Crystal  Space group  Case  measured  Theory  E<sub>form</sub> [eV/atom]
ordered BiSb<sub>1.5</sub>P<sub>1.5</sub>  C2/c  -  -  r²SCAN+rVV10  0.03
MgPt  P213  -  formation enthalpy -157 kJ/mol (give or take 0.022, at 298 K, by solution calorimetry)  r2SCAN meta-GGA  -0.75
GaAg<sub>2</sub>  P-3m1  spin polarization neglected  -  r²SCAN+rVV10  0.01
Ta<sub>2</sub>Te<sub>5</sub>  C2/m  -  -  r²SCAN+rVV10  -0.33
Chevrel-phase Mo<sub>3</sub>S<sub>4</sub>  -  -  -  r²SCAN+rVV10  -0.78
ZrRu2O6  Pmn21  -  -  r2SCAN meta-GGA  -1.99
Ni$_2$RhIn  F$\bar{4}$3m, No. 216  -  -  r2SCAN meta-GGA  -0.06
Tc$_2$ZnSi$_3$  P4mm, No. 99  -  -  r2SCAN meta-GGA  -0.46